Simulation summary

Al2IrMn2PtRu2 [P-4m2, tetragonal]
functional: r²SCAN
magnetic moment: 0.90 μB/atom

Ruddlesden–Popper O7Sr3V2 [I4/mmm, tetragonal], at 1.5 gigapascals
functional: MS-B86bl
magnetic moment: 0.17 μB/atom

Heusler MnCo2Si [Fm-3m], -2.4% biaxial strain in the (001) plane
functional: TM
magnetic moment: 1.25 μB/atom
experiment: unstrained MnCo2Si (L2_1 full Heusler, Fm-3m): saturation moment per atom = 1.248 μB (100 K, SQUID magnetometry)

AgCoRu2 [P4/mmm, tetragonal], keeping the CoRu2Cu lattice
functional: BLYP+SOC
remark: doubtful
magnetic moment: 0.15 μB/atom

Fe2MnNi7Pd2 [Pmm2, orthorhombic]
functional: r²SCAN
magnetic moment: 1.30 μB/atom

Ni2Co3Ru5 [Amm2], Amm2 order with 40% unlike pairs
functional: GGA-PBEsol
magnetic moment: 0.43 μB/atom

NaNdSe2 [R-3m, rhombohedral]
functional: HSE
magnetic moment: 0.75 μB/atom

Fe2Ni3V [P4/mmm, tetragonal], +0.8% isotropic strain within the (001) plane
functional: GGA-PBEsol
magnetic moment: 1.04 μB/atom

Co2FePt3 [Cm, monoclinic]
functional: optPBE-vdW
magnetic moment: 1.20 μB/atom

Co4NiTa [F-43m, cubic], keeping the TaIrCo4 lattice
functional: mBEEF
magnetic moment: 0.95 μB/atom

CoFe6Ni [Cmmm, orthorhombic], shear strain of +2.25% between the [010] and [100] directions
functional: r²SCAN
magnetic moment: 2.34 μB/atom

Al4Cr3Mn4Mo4W [P-43m, cubic]
functional: TM
magnetic moment: 0.51 μB/atom

Gd2InPd6 [P-3m1, trigonal], -1.5% uniaxial deformation along [0001]
functional: HSE
magnetic moment: 1.60 μB/atom

I4MgV [C2/m, monoclinic], all spins aligned parallel
functional: rev-vdW-DF2
magnetic moment: 0.50 μB/atom

GdSnO [P4/nmm]
functional: HSE
magnetic moment: 2.34 μB/atom

Al2Co3Ir2Pt [Pmmm, orthorhombic], +0.5% isotropic strain within the (001) plane
functional: r²SCAN
magnetic moment: 0.82 μB/atom

SrMnCl4 [P2/m], spins up-up-down
functional: rev-vdW-DF2
magnetic moment: 0.28 μB/atom

MnAu9Cu2 [P4/mmm]
functional: DFT-LDA
magnetic moment: 0.36 μB/atom

MoNi7 [Fm-3m, cubic]
functional: r2SCAN-L
magnetic moment: 0.24 μB/atom

PdMnO2 [R-3m]
functional: AM05
magnetic moment: 0.77 μB/atom

AgCuGa2Mn4 [Pm, monoclinic], keeping the V4CuAgGa2 lattice
functional: vdW-DF2
magnetic moment: 0.77 μB/atom

HfPt2Se8V [P2/m, monoclinic], FM spin arrangement
functional: DFT-LDA
magnetic moment: 0.09 μB/atom

ScAgCu2F8 [I-4], +3.6% biaxial strain in the (001) plane
functional: HSE
magnetic moment: 0.17 μB/atom

CrS4Zn2 [P1, triclinic]
functional: rev-vdW-DF2
remark: not the ground state
magnetic moment: 0.14 μB/atom